First-principles data

## Sn3S4Se2, nanosheet, in-plane εxx = εyy = +3%
DFT-r2SCAN results
theoretical minimum vertical band gap: 1.426 eV

## monoclinic NaTlIn2Cl4 [P2/m, monoclinic]
DFT-HSE06 results
theoretical minimum vertical band gap: 2.035 eV

## rhombohedral Na2InBiI6 [R3, rhombohedral], biaxially strained by -0.5% in the (0001) plane
B3PW91 results
theoretical minimum vertical band gap: 2.651 eV

## Ti6In2O [Fm-3m]
vdW-DF-cx results
remark: doubtful: the gap is so narrow that the bands may be crossed or inverted
theoretical minimum vertical band gap: 0.156 eV

## tetragonal HfZrSn2O8 [P422, tetragonal]
LDA+U results
theoretical minimum vertical band gap: 2.943 eV

## monoclinic Mg2Cd2HgTe5 [Cm, monoclinic], biaxially strained by -1% in the (001) plane
DFT-HSE06 results
theoretical minimum vertical band gap: 1.751 eV

## rhombohedral Pb3SeO6 [R-3, rhombohedral], using the Ba3SeO6 cell parameters
DD-r2SCANH results
theoretical minimum vertical band gap: 2.929 eV

## 3R-MoS2 [R3m, rhombohedral]
HSE06+D3 results
theoretical minimum vertical band gap: 2.287 eV
hole effective mass (harmonic mean over directions): 0.716 mₑ
experiment: MoS2 (2H, P63/mmc): hole mass = 0.8 m_e (in the basal plane, 20 K, ARPES)

## orthorhombic AgCNSe [Pnnm, orthorhombic]
DFT-PBEsol results
theoretical minimum vertical band gap: 1.773 eV

## monoclinic K2AgAuO2 [C2/m, monoclinic]
r2SCAN+D3(BJ) results
theoretical minimum vertical band gap: 1.652 eV

## LiSeAsS [Cm], -0.5% biaxial strain in the (100) plane
SCAN results
theoretical minimum vertical band gap: 0.752 eV

## rhombohedral Mg3Pb4S7 [R-3m, rhombohedral], +0.75% shear, axes [1-100] and [0001]
DFT-HSE06 results
theoretical minimum vertical band gap: 1.359 eV
E_strain: 0.191 meV per atom
σ_shear: 0.350 GPa

## NaCl
HSE06@PBE results
theoretical minimum vertical band gap: 6.457 eV
experiment: band gap = 8.5 eV (rock-salt, approximate)

## triclinic C26H26Br2N2Se3 [P-1, triclinic]
HISS results
theoretical minimum vertical band gap: 1.526 eV

## monoclinic C6H8O2 [C2/c, monoclinic], under an applied pressure of 8 GPa
B3LYP results
theoretical minimum vertical band gap: 3.671 eV

## orthorhombic CaZn2O3 [Immm, orthorhombic], using the SrZn2O3 cell parameters
DFT-PBEsol results
theoretical minimum vertical band gap: 1.765 eV

## rhombohedral BaTiO3 [R3m, rhombohedral]
DFT-PBEsol results
theoretical minimum vertical band gap: 2.547 eV
experiment: BaTiO3 (tetragonal, P4mm): smallest direct gap = 3.05 eV (single crystal, 298 K, from k^2 extrapolation, optical absorption edge)

## AuScBrI3 [P1]
r2SCAN+rVV10 results
theoretical minimum vertical band gap: 2.699 eV

## monoclinic Bi2GaSbTe6 [Pm, monoclinic]
DFT-HSE06 results
remark: doubtful
theoretical minimum vertical band gap: 0.804 eV

## galena (PbS) [Fm-3m], +1% biaxial strain in the (110) plane, other dimensions held
DFT-r2SCAN results
theoretical minimum vertical band gap: 0.765 eV
experiment: unstrained PbS (rocksalt, Fm-3m): smallest direct gap = 0.41 eV (300 K)

## trigonal In5Ga3Se7S [P3m1, trigonal], (0001)-plane biaxial strain: +2.4%, cell clamped out of plane
r2SCAN+D3(BJ) results
theoretical minimum vertical band gap: 0.566 eV

## O3-NaRhO2
WC results
theoretical minimum vertical band gap: 1.315 eV
experiment: band gap = 1.8 eV (298 K, UV-vis diffuse reflectance)

## monoclinic LuCuSSe [C2/m, monoclinic]
AM05 results
theoretical minimum vertical band gap: 1.237 eV

## NaBaTiBiO6 [F-43m], +1% biaxial strain in the (001) plane, other dimensions held
DD-RSH-CAM results
theoretical minimum vertical band gap: 2.951 eV